Calculated properties

Task: estimate the r2SCAN+rVV10 result for La2AsO4(N3) (C2/m).
Answer: mean atomic volume 16.9 A^3/atom

Q: What does r²SCAN give for tetragonal HfTi2Ga4 (I4/mmm)?
A: The mean atomic volume is 16.3 A^3/atom.

Task: estimate the r2SCAN+rVV10 result for orthorhombic ScRhSi (Pnma).
Answer: mean atomic volume 15.8 A^3/atom

Task: estimate the r2SCAN+rVV10 result for rhombohedral TlSnTe2 (R-3m).
Answer: mean atomic volume 32.2 A^3/atom

Q: What does r2SCAN+rVV10 give for tetragonal YRu2As2 (I4/mmm)?
A: The mean atomic volume is 17.3 A^3/atom.

Task: estimate the r²SCAN result for tetragonal NaYCo2O4 (P4/mmm).
Answer: mean atomic volume 11.3 A^3/atom

Experimentally, Cs2CdBr4 (Pnma) has a volume of 40.60 Å³/atom (diffraction).
Task: estimate the r2SCAN+rVV10 result for monoclinic cesium tetrabromocadmate (P21/m).
Answer: mean atomic volume 39.0 A^3/atom

Q: What does r2SCAN+rVV10 give for monoclinic Ga2TeS2 (Cc)?
A: The mean atomic volume is 24.2 A^3/atom.

Experiment gives SnGeS3 (P21/c) a volume of 24.47 Å³/atom (diffraction).
Q: What does r2SCAN+rVV10 give for orthorhombic SnGeS3 (Ima2)?
A: The mean atomic volume is 23.7 A^3/atom.

Measurements on AlF3 (R-3c) find a volume of 10.90 Å³/atom (diffraction).
Q: What does r2SCAN+rVV10 give for rhombohedral aluminium fluoride?
A: The mean atomic volume is 10.4 A^3/atom.

Task: estimate the r2SCAN+rVV10 result for trigonal ScNbTe4 (P-3m1).
Answer: mean atomic volume 28.1 A^3/atom

Task: estimate the GGA-PBEsol result for ThTc3C (Pm-3m).
Answer: mean atomic volume 14.9 A^3/atom

Q: What does r²SCAN give for La5ThAl2 (Amm2)?
A: The mean atomic volume is 30.5 A^3/atom.

Task: estimate the r²SCAN result for hexagonal ZrCuGa (P-6m2).
Answer: mean atomic volume 16.5 A^3/atom

Q: What does r2SCAN+rVV10 give for tetragonal CaIrSi3 (I4mm)?
A: The mean atomic volume is 17.2 A^3/atom.

Q: What does r2SCAN+D4 give for orthorhombic yttrium oxynitrate (Pmmn)?
A: The mean atomic volume is 11.5 A^3/atom.

Task: estimate the r2SCAN+rVV10 result for tetragonal TlSnF5 (P4/m).
Answer: mean atomic volume 17.8 A^3/atom

Q: What does r²SCAN give for Mg7Zn2Te3O18 (C2/c)?
A: The mean atomic volume is 11.1 A^3/atom.

Q: What does r²SCAN give for hexagonal CsTl(NO3)2 (P-6m2)?
A: The mean atomic volume is 18.2 A^3/atom.

Task: estimate the r²SCAN result for rhombohedral Na2Sr2U3O12 (R-3m).
Answer: mean atomic volume 13.5 A^3/atom

Experiment gives Na2SO4 (Fddd) a volume of 12.67 Å³/atom (diffraction).
Q: What does r²SCAN give for thenardite (sodium sulphate) (Fddd)?
A: The mean atomic volume is 12.5 A^3/atom.

Q: What does optB86b-vdW give for BaRu2P2 (I4/mmm)?
A: The mean atomic volume is 19.6 A^3/atom.

Task: estimate the LDA result for rhombohedral Ga2NbS2 (R3m).
Answer: mean atomic volume 18.4 A^3/atom

Q: What does r²SCAN give for ZnGa2Se4 (P-42c)?
A: The mean atomic volume is 24.2 A^3/atom.